Simulation summary

[BEEF-vdW] cubic MgTi₂O₄, -2.4% axial strain in the [111] direction: electronic DOS in a window of about ±0.4 eV centered on the Fermi energy = 0.621 states/eV per atom
[DFT-r2SCAN] LaPdCuZn intermetallic (space group R3m, rhombohedral): volume = 20.0 Å3/atom
[DFT-r2SCAN] calcium tin oxide CaSn₂O₅ (space group C2/c, monoclinic): volume = 14.1 Å3/atom
[DFT-r2SCAN] YHfPt₂ intermetallic (space group P4/mmm, tetragonal): electronic DOS in a window of about ±0.2 eV centered on the Fermi energy = 0.661 states/eV per atom, average Fermi velocity = 4.948 10⁵ m/s, G_H = 39.10 GPa, VRH Young's modulus = 107.6 GPa, elastic constant C11 = 200.2 GPa, elastic constant C12 = 114.7 GPa
[DFT (LDA)] Mn₂NiIn₃ intermetallic (space group P4/mmm, tetragonal): net magnetization = 0.90 μB per atom
[DFT-PBEsol] americium chloride AmCl₃ (space group P6₃/m, hexagonal): volume = 24.0 Å3/atom [measured: volume 24.86 Å³/atom (diffraction)]
[DD-r²SCANH] C₁₈H₁₆Cl₂N₄Pd (space group P1̄, triclinic), under 1 GPa pressure: calculated band gap = 5.51 eV
[DFT-PBEsol] Au2HgSnSSe3 (space group Cm): volume = 25.9 Å3/atom
[DFT-PBEsol] FeRh2In (space group P4/mmm), spins parallel: electronic DOS in a window of about ±0.4 eV centered on the Fermi energy = 0.807 states/eV per atom, DOS spin polarization near E_F = -59.54 %, maximum site-projected spin moment = 3.193 μ_B
[BEEF-vdW] WNi₃ intermetallic (space group P4/mmm, tetragonal): volume = 12.3 Å3/atom
[r²SCAN+rVV10] SiTe (space group P6₃mc, hexagonal): volumetric mass density = 4.163 g/cm3, mean nearest-neighbour (NN) spacing = 2.669 Å, lattice parameter a = 4.926 Å, lattice parameter c = 5.908 Å, minimum distance from Si to any other atom = 2.669 Å
[DFT-r2SCAN] Ca₂CdO₂I₂ (space group C2/m, monoclinic): ⟨d_NN⟩ (Cd site, 2-fold coordination) = 2.097 Å
[MS0] lanthanum zinc antimonide La₂ZnSb₄ (space group P4̄m2, tetragonal), with the lattice vectors of Y₂ZnSb₄: electronic DOS in a window of about ±0.2 eV centered on the Fermi energy = 0.330 states/eV per atom
[DFT-r2SCAN] BaLuCuCoO₅ (space group P4mm, tetragonal) (remark: doubtful: two programs disagree under PBEsol): reflectance at 589 nm = 14.60 %, extinction coefficient k at 589 nm = 0.632
[RPA@r²SCAN] gold nickel phosphide AuNiP (space group P4/nmm, tetragonal) (remark: doubtful: it includes the strain energy of another functional's geometry): ΔE_f = 0.02 eV atom⁻¹
[PET-OMat-S (machine-learned potential)] Pb2STe (space group C2/m): ΔE_f = -0.46 eV atom⁻¹